When SiO2 (amorphous, fused silica) is measured, the band gap is 9.0 eV (298 K). According to PBEsol+D3, triclinic silica (SiO2) (space group P1) has a calculated band gap of 6.10 eV.
In experiments on NbNi3 (Pmmn), the formation enthalpy is -127.2 kJ/mol (powder, calorimetry). According to LDA, delta-NbNi3 (remark: doubtful: it includes the strain energy of another functional's geometry) has a ΔHf of -0.30 eV atom⁻¹.
At the PET-OMat-S (machine-learned potential) level, a substitutional La impurity at the Ba site (La(Ba)) in tetragonal BaCuRuAs2 (space group I-4m2) (substituted fraction x = 1/5) shows an energy of substitution of -0.11 eV.
According to HSEsol, an orthorhombic ScGaAlN3(010) slab (space group Imm2) (t_film = 4.4 Å) has a calculated lowest direct bandgap of 3.002 eV.
At the PBEsol level, Al3Ir (space group P63/mmc) shows an average DOS within approximately ±0.4 eV of the Fermi level of 0.290 states/eV per atom.
At the PBEsol level, ScGaIn2O6 (space group R3) shows a ρ of 6.254 g/cc, an avg. NN distance rNN of 2.032 Å, an a of 5.335 Å, a c lattice constant of 14.23 Å, an average distance between Sc and its 6 nearest neighbours of 2.119 Å and an average distance between Ga and its 6 nearest neighbours of 2.028 Å.
At the EAM (force field) level, γ′-Cu3Al shows an atomic volume of 12.4 Å3/atom.
At the PBE level, an orthorhombic ordered WGe0.5Si1.5(010) slab (space group Amm2) (t_film = 4.6 Å) shows a workfunction of 4.59 eV.
According to LDA, Si3Ge (space group P-4m2) has a calculated band gap of 0.24 eV.
At the PBEsol level, a (10-10)-oriented film of ordered W0.5Mo0.5Ge (thickness of about 8 Å, with substitution of the outermost Ge by Si) shows an average DOS within approximately ±0.2 eV of the Fermi level of 0.709 states/eV per atom.
At the r²SCAN level, a neutral Al monovacancy (V(Al)) (site 2 of 3) in rhombohedral alumina (Al2O3) (space group R-3) (40-site supercell) shows a total spin moment ms of the cell of 3 μ_B and a highest spin moment of any atom of 0.296 μ_B.
Experimentally, ZnS (zincblende, F-43m) has an electron affinity of 3.9 eV. At the PBE+D4 level, the (10-10) surface of 6H-ZnS (space group P63mc) (10.9 Å film) shows a conduction band minimum below the vacuum level of 4.07 eV.
According to LDA, a substitutional Ga impurity at the Zn site (Ga(Zn)) in cubic ordered ZnSe0.25S0.75 (space group P-43m) (substituted fraction x = 1/16) (remark: doubtful: it includes the strain energy of another functional's geometry) has an energy of substitution of 1.60 eV.
According to PBE, an orthorhombic TiVW2N2(100) slab (space group Imm2) (t_film = 8.4 Å) has an avg. NN distance rNN of 2.058 Å, a separation of the film's two opposite outermost atomic planes of 6.838 Å and a shortest interatomic distance d_min of 1.979 Å.
According to PBE+D3(BJ), a substitutional P impurity at the Se site (P(Se)) (next to 3 W) in hexagonal TaWSe4 (space group P-6m2) (substituted fraction x = 1/16) has an energy of substitution of 1.21 eV.
According to LDA, the (100) facet of monoclinic lithium hafnate (Li2HfO3) (space group C2/m) (t_film = 4.7 Å) has an avg. NN distance rNN of 2.066 Å, a separation of the film's two opposite outermost atomic planes of 2.705 Å and a shortest interatomic distance d_min of 2.066 Å.
According to LDA, orthorhombic Ti2N2O (space group Cmc21) has a calculated band gap of 2.04 eV.
At the LDA level, a monoclinic ordered Ga0.25Al0.75As0.75Sb0.25(010) slab (space group Cm) (t_film = 4.1 Å) shows an avg. NN distance rNN of 2.412 Å, a separation of the film's two opposite outermost atomic planes of 3.040 Å and a shortest interatomic distance d_min of 2.383 Å.
According to PBEsol, a chalcopyrite CaGeN2(110) slab (t_film = 5.7 Å) has an avg. NN distance rNN of 1.954 Å, a separation of the film's two opposite outermost atomic planes of 4.508 Å and a shortest interatomic distance d_min of 1.754 Å.
At the PBEsol level, the (110) surface of LiIrGa2 (space group Fm-3m) (8.5 Å film) shows an average DOS within approximately ±0.2 eV of the Fermi level of 0.404 states/eV per atom.
When the (110) surface of GaAs (F-43m) is measured, the surface energy is 0.86 J/m² (zinc-blende, (110) face). According to PBE, the (110) surface of zinc-blende GaAs (space group F-43m) (6.0 Å film) (remark: doubtful: it includes the strain energy of another functional's geometry) has a surface energy σ of 0.60 J/m^2.
At the r²SCAN level, hexagonal Au2BiSn (space group P-6m2) shows a calculated band gap of 0.00 eV.
At the PBE level, a trigonal ordered RuNiSi0.5Ge0.5(11-20) slab (space group P3m1) (t_film = 6.2 Å) shows an avg. NN distance rNN of 2.427 Å, a separation of the film's two opposite outermost atomic planes of 4.465 Å and a shortest interatomic distance d_min of 2.351 Å.
At the PBE level, a substitutional C impurity at the N site (C(N)) (next to 3 Ti) in hexagonal Ti3Sn3N8 (space group P-6) (4.17% C substitution) shows an a of 8.685 Å, a c lattice constant of 3.371 Å, a mean dopant-site bond length (CN = 3) of 2.010 Å and a per-atom volume change ΔV/V0 of 0.921 %.
At the r²SCAN+rVV10 level, a monoclinic PtNiAl2(100) slab (space group P21) (t_film = 9.5 Å) shows an average DOS within approximately ±0.2 eV of the Fermi level of 0.361 states/eV per atom.
According to PBEsol, a substitutional B impurity at the C site (B(C)) (next to 3 Si and 1 W) in trigonal WSiC2 (space group P3m1) (substituted fraction x = 1/18) has an a of 3.111 Å, a c lattice constant of 5.565 Å, a mean dopant-site bond length (CN = 4) of 1.986 Å and a per-atom volume change ΔV/V0 of 0.971 %.
According to PBEsol, a monoclinic TiVGe2Si2(100) slab (space group C2) (t_film = 8.3 Å) has a surface energy σ of 1.80 J/m^2.
According to rSCAN, the (101) surface of LaCo2As2 (space group I4/mmm) (3.8 Å film) (remark: doubtful) has a workfunction of 4.52 eV.
At the BLYP level, a two-dimensional structure of trigonal ZrSeTe (space group P3m1) (4L) shows an average DOS within approximately ±0.2 eV of the Fermi level of 0.242 states/eV per atom.
At the PBEsol level, O substituting for N (site 2 of 4) in Hf5ZrN6 (space group P2/m) (1 in 12) shows an average DOS within approximately ±0.4 eV of the Fermi level of 0.302 states/eV per atom.
At the r²SCAN level, a substitutional Cl impurity at the S site (Cl(S)) (site 1 of 3) in triclinic ordered Sn0.5Ge0.5S1.5Se0.5 (space group P1) (substituted fraction x = 1/18) shows an a of 5.946 Å, a unit-cell edge length b of 5.912 Å, a c lattice constant of 6.293 Å, a mean dopant-site bond length (CN = 2) of 2.640 Å and a per-atom volume change ΔV/V0 of 1.586 %.
At the PBEsol level, the (11-20) facet of trigonal cadmium germanium nitride (CdGeN2) (space group P3m1) (t_film = 6.6 Å) shows a calculated band gap of 0.24 eV.